Formula & Symmetry & Case & Theory & Remark & Volume [Å³ per atom] & measured \\
\hline
Sn$_3$Pb$_2$Si$_3$ & P3m1 & under 4 GPa pressure & MS2 & - & 28.5 & - \\
Zr$_2$IrRu$_3$ & R-3m & +0.75% equibiaxial strain in (0001) & rMS-RPBEl & - & 16.6 & - \\
MoOs$_3$ & Pmmn & - & r²SCAN & - & 14.4 & - \\
In2Al2STe3 & P3m1 & - & MACE-MPA-0+D3(BJ) (machine-learned potential) & - & 30.9 & - \\
C$_6$H$_8$Cl$_2$N$_2$Pd & P2/c & +1% equibiaxial strain in (010) & rVV10 & - & 11.5 & unstrained C6H8Cl2N2Pd (P2/c): volume = 11.60 Å³/atom (296 K, diffraction) \\
tetrabromomethane & I-42m & under 3 GPa pressure & HSE06+D3 & - & 25.3 & CBr4 (C2/c) at ambient pressure: volume = 31.88 Å³/atom (diffraction) \\
C$_{26}$H$_{16}$O$_2$ & P2$_1$/c & +1% equibiaxial strain in (010) & r2SCAN+D3(BJ)-ATM & doubtful: the cell isn't fully relaxed & 9.8 & unstrained C26H16O2 (P21/c): volume = 10.26 Å³/atom (296 K, diffraction) \\
MnSeTe & P3m1 & - & r2SCAN+rVV10 & - & 23.5 & - \\
KMnBiCl$_6$ & P312 & ferromagnetic (0001) sheets with alternating magnetization & r²SCAN & - & 30.3 & - \\
Hf$_2$Te$_3$OCl$_4$ & Cm & - & r2SCAN+D3(BJ) & - & 25.9 & - \\
HfTi2N3 & C2/m & - & DFT-LDA & - & 9.9 & - \\
21H-carborundum & - & - & r2SCAN+D3(BJ) & - & 10.2 & SiC (R3m): volume = 10.36 Å³/atom (diffraction) \\
Sc2BiSbO6 & R3 & - & HSE & - & 14.8 & - \\
LaMn$_7$O$_{12}$ & Im-3 & - & GGA-PBEsol & - & 10.1 & - \\
MgZnSc$_4$Se$_8$ & F-43m & -0.5% equibiaxial strain in (001) & GGA-PBEsol & - & 23.6 & - \\
HfZr$_2$Rh$_3$ & Immm & - & SevenNet-0 (machine-learned potential) & - & 18.4 & - \\
RhCu6 & R-3m & - & DFT-LDA & - & 11.3 & - \\
ZrPd$_5$Ga & P4/mmm & - & HISS & - & 16.0 & - \\
monoclinic trinickel tetraselenide & - & - & r²SCAN & - & 16.6 & volume = 16.79 Å³/atom (diffraction) \\
Cd2Pb3O8 & C2/m & - & PET-OMat-S (machine-learned potential) & - & 15.8 & - \\
ZnNi3O4 & Pm-3n & - & OFR2 & - & 9.2 & - \\
TiCo$_4$Cu & F-43m & - & SevenNet-l3i5 (machine-learned potential) & - & 12.0 & - \\
Bi$_4$Se$_7$S & Cm & uniaxial strain ε = -2.4% along [010] & PET-OMAD-S+D3(BJ) (machine-learned potential) & - & 24.3 & - \\
Mo$_6$MnFeAl$_4$C$_4$ & Cm & uniaxial strain ε = +1.6% along [010] & r²SCAN & - & 12.8 & - \\
Sc$_4$P$_3$S & Cmmm & -0.8% equibiaxial strain in (100) & DFT-LDA & - & 17.2 & - \\
Na$_3$PuO$_4$ & Fmmm & +3.6% equibiaxial strain in (001) & PBE0 & - & 13.9 & unstrained Na3PuO4 (Fmmm): volume = 13.32 Å³/atom (298 K, diffraction) \\
Mg$_2$ScMoO$_6$ & C2/m & - & SevenNet-0 (machine-learned potential) & - & 11.5 & - \\
PdSn & P6/mmm & - & GGA-PBEsol & - & 20.1 & PdSn (Pnma): volume = 18.74 Å³/atom (diffraction) \\
C18H10F2N2O4 & P-1 & at 2 GPa & r2SCAN+D3(BJ) & - & 9.0 & C18H10F2N2O4 (P-1) at ambient pressure: volume = 10.92 Å³/atom (293 K, diffraction) \\
In$_2$Ga$_5$P$_6$Sb & R3m & +2.25% equibiaxial strain in (0001) & GGA-PBEsol & - & 23.5 & - \\
Fe$_4$MnRuPt$_4$Ni$_2$ & P4mm & - & HSE & doubtful & 13.8 & - \\
WRh2 & I4/mmm & - & HSE12s & - & 14.1 & - \\